r2SCAN+rVV10 predicts that orthorhombic CuSbSe (Pnma) has an elongation of the equilibrium shape of 1.15, a flatness of the equilibrium shape of 1.031, a share of the equilibrium shape on its main form of face of 23 %, a mean surface energy of the equilibrium shape of 0.52 J/m², a formation energy of a 5 nm particle of -0.046 eV per atom and a sphericity of the equilibrium shape of 0.95.
DFT (r2SCAN) gives the orthorhombic W<sub>2</sub>B<sub>3</sub>(0 1 5) surface (Imm2) a surface energy of 2.85 J/m2.
DFT (r2SCAN) predicts that the orthorhombic GaBi<sub>3</sub>O<sub>6</sub>(1 1 0) surface (Cmc2<sub>1</sub>) has a surface energy of 0.37 J/m2.
r2SCAN+rVV10 gives monoclinic AlCu<sub>2</sub>Se<sub>3</sub> (Cc) a density of 5.16 g/cm³, an energy above competing phases of -2 meV/atom, a cohesive energy of 3.91 eV/atom and a states at Fermi level of 0.51 per eV per atom.
As measured, Sn3O4 (P21/c) has a band gap of 2.61 eV (nanostructure, diffuse reflectance). GW (G0W0@r2SCAN) predicts that Sn3O4 (P21/c) (start: r²SCAN) has a calculated band gap of 3.41 eV.
DFT (r2SCAN) gives La2ZnO2 (I4/mmm) a density of 5.69 g/cm³, an energy above competing phases of 92 meV/atom, a cohesive energy of 5.49 eV/atom and a states at Fermi level of 0.50 per eV per atom.
DFT (r2SCAN) predicts that tetragonal AlGaCaSe<sub>4</sub> (P4/nbm) has a calculated band gap of 2.77 eV.
DFT (r2SCAN) predicts that a dilute Ta solute in Y15TaSi16 (Cmm2) has a heat of solution of the dopant of 0.33 eV, a heat of solution of the dopant at saturation of 1.41 eV, a change of volume by one atom of the dopant of -17.3 Å³ and a binding energy of the dopant with a vacancy of 0.18 eV.